Simulation summary

double perovskite CaBa$_2$TeO$_6$ / HSE06 / formation energy -2.43 eV per atom
WScO$_4$ (Cmmm) / r2SCAN+U / formation energy -2.92 eV per atom
RuMg$_2$H$_6$ (Fm-3m) / r2SCAN / formation energy -0.40 eV per atom
ordered Ge$_{0.125}$Si$_{0.875}$ (P-43m) / r2SCAN / formation energy 0.00 eV per atom
BeGeAsP (Cc) / r2SCAN+rVV10 / formation energy -0.29 eV per atom
Be$_2$Ir$_2$Mg (P4/mbm) / r2SCAN / formation energy -0.58 eV per atom
Bi$_8$S$_3$ (R-3m) / rev-vdW-DF2 / formation energy -0.16 eV per atom
Al$_2$CTe (I-42d) / HSE06+D3 / formation energy -0.24 eV per atom
D022 NbAl3 (I4/mmm) / r2SCAN / formation energy -0.48 eV per atom
Li3Ag2 (P4/mmm) / r2SCAN+rVV10 / formation energy -0.10 eV per atom
hexagonal neodymium(III) phosphate / r2SCAN / formation energy -3.23 eV per atom [measured: NdPO4 (monazite, P21/c): formation enthalpy -1965 kJ/mol (powder, 298.15 K, high temperature drop solution calorimetry)]
InZn$_2$Zr$_2$ (Cmmm) / r2SCAN / formation energy -0.41 eV per atom